{"formula": "S5 Ta2", "sg": "No. 12", "xc": "PET-OMAD-S (machine-learned potential)", "remark": "doubtful: it relaxed to a cell whose proportions differ from the given one's by over 8%", "formation energy [eV per atom]": -0.71}
{"formula": "beta-germanium(IV) nitride", "xc": "PBEsol", "volume [Å³ per atom]": 12.4}
{"formula": "Mo1 S2 Se2 W1", "case": "2D form, +3.2% biaxial strain in its plane", "xc": "HSE06", "calculated band gap [eV]": 1.54}
{"formula": "C1 Ge1 Si2", "sg": "No. 156", "case": "-3.6% uniaxial strain along [0001], other dimensions held", "xc": "GFN1-xTB (tight binding)", "lowest optical phonon at the zone centre (negative if imaginary) [cm⁻¹]": 84.00}
{"formula": "Bi1 O2 Te1 Y1", "sg": "No. 107", "case": "+2.4% uniaxial strain along [100], other dimensions held", "xc": "PBE+D3(BJ)", "remark": "without LO-TO splitting", "highest zone-center phonon frequency [cm⁻¹]": 452}
{"formula": "Ge1 O7 Si1 Y2", "sg": "No. 12", "case": "C2/m order with 0% unlike pairs", "xc": "PBE", "remark": "doubtful: it includes the strain energy of another functional's geometry", "energy relative to the Cm order [meV/atom]": 0.575}
{"formula": "hcp gold", "sg": "No. 194", "case": "+0.5% biaxial strain in the (11-20) plane", "xc": "optB88-vdW", "remark": "without LO-TO splitting", "highest zone-center phonon frequency [cm⁻¹]": 142}
{"formula": "fluorite-type silicon dioxide", "xc": "BLYP", "formation energy [eV per atom]": -1.46, "observed": "SiO2 (alpha, P3121): formation enthalpy -910.94 kJ/mol (298 K)"}
{"formula": "Cl2 I1 In3", "sg": "No. 187", "xc": "MACE-MPA-0 (machine-learned potential)", "formation energy [eV per atom]": -0.78}
{"formula": "ordered AlP0.25As0.75", "sg": "No. 38", "case": "+5.4% shear strain between [001] and [010]", "xc": "PBE", "lowest optical phonon at the zone centre (negative if imaginary) [cm⁻¹]": 73.90}
{"formula": "Ca2AlNbS6", "sg": "R3", "xc": "HSE06@PBE", "calculated smallest direct gap [eV]": 2.466}
{"formula": "cadmium(II) chloride", "case": "2D form, +0.8% biaxial strain in its plane", "xc": "PBE", "electron affinity [eV]": 4.28}
{"formula": "Ag1 Cu1 Mg1", "sg": "No. 74", "xc": "EAM (force field)", "volume [Å³ per atom]": 17.5}
{"formula": "Al2 Ga2 In1 P5", "sg": "No. 160", "case": "-1.5% biaxial strain in the (11-20) plane", "xc": "PET-MAD-S 1.6 (machine-learned potential)", "volume [Å³ per atom]": 21.0}
{"formula": "Ge1 Hf2 O8 Sn1", "sg": "No. 10", "xc": "LDA", "calculated band gap [eV]": 1.87}
{"formula": "Ag3 Bi2 Sc1 Se6", "sg": "No. 164", "xc": "PET-MAD-S 1.6 (machine-learned potential)", "bulk modulus [GPa]": 61}
{"formula": "Au1 Ge1 Lu1", "sg": "No. 186", "case": "+1% uniaxial strain along [0001], other dimensions held", "xc": "PBE", "remark": "doubtful", "density of states within about 0.2 eV of the Fermi level [states/eV per atom]": 0.150}
{"formula": "triiron tetraselenide", "sg": "No. 12", "case": "spins ferromagnetic", "xc": "WC", "net magnetic moment [μB per atom]": 0.41, "observed": "Fe3Se4 (C2/m): saturation moment per atom 0.1671 μB (powder, experimental value quoted from Tewari 2020)"}
{"formula": "beta-carborundum", "xc": "LAK", "calculated band gap [eV]": 2.18, "observed": "band gap 2.3 eV"}
{"formula": "TiAl3-type VPd3", "xc": "revPBE", "net magnetic moment [μB per atom]": 0.18}
{"formula": "PtPdAuCd", "sg": "P2/m", "case": "+3% biaxial strain in the (001) plane", "xc": "PBEsol", "longest distance from Au to its first shell of neighbours [Å]": 2.975, "strain normal to the (001) plane [%]": -2.709}
{"formula": "mercuric sulfide", "sg": "No. 152", "xc": "LDA", "density of states within about 0.2 eV of the Fermi level [states/eV per atom]": 0.386}
{"formula": "Ag1 Br1 Cl1 Na1", "sg": "No. 160", "xc": "PBE", "lattice constant a [Å]": 4.143, "lattice constant c [Å]": 19.69, "density [g/cm³]": 4.191, "mean distance to the nearest neighbour [Å]": 2.849, "shortest distance from Br to its first shell of neighbours [Å]": 2.869, "longest distance from Br to its first shell of neighbours [Å]": 3.028}
{"formula": "C5 Pb1 Si4", "sg": "No. 160", "case": "-1.2% biaxial strain in the (0001) plane", "xc": "RPBE", "hole mass (harmonic mean over directions) [m_e]": 0.606}